Crystal & Symmetry & Functional & Mean atomic volume [A^3/atom] & experiment \\
\hline
Ni₆PdFe₃ & #11 & PET-OMat-S (machine-learned potential) & 11.6 & - \\
Pd₂La₂Ge & #127 & DFT-r2SCAN & 23.5 & - \\
La3Al4Sn2 & C2/m & DFT-PBEsol & 25.4 & - \\
stannite-type GaCuZn₂S₄ & - & PET-MAD-S 1.6+D3(BJ) (machine-learned potential) & 18.8 & volume = 19.03 Å³/atom (299 K, diffraction) \\
Tl₃AgTe₂ & #14 & PET-OMAD-S (machine-learned potential) & 29.6 & volume = 30.15 Å³/atom (diffraction) \\
MoTaS₂Se₂ & #26 & rVV10 & 20.9 & - \\
PtIr₂Ge₄ & #12 & PET-OMat-S (machine-learned potential) & 18.3 & - \\
Hf2TiOs & P4/mmm & BEEF-vdW & 18.6 & - \\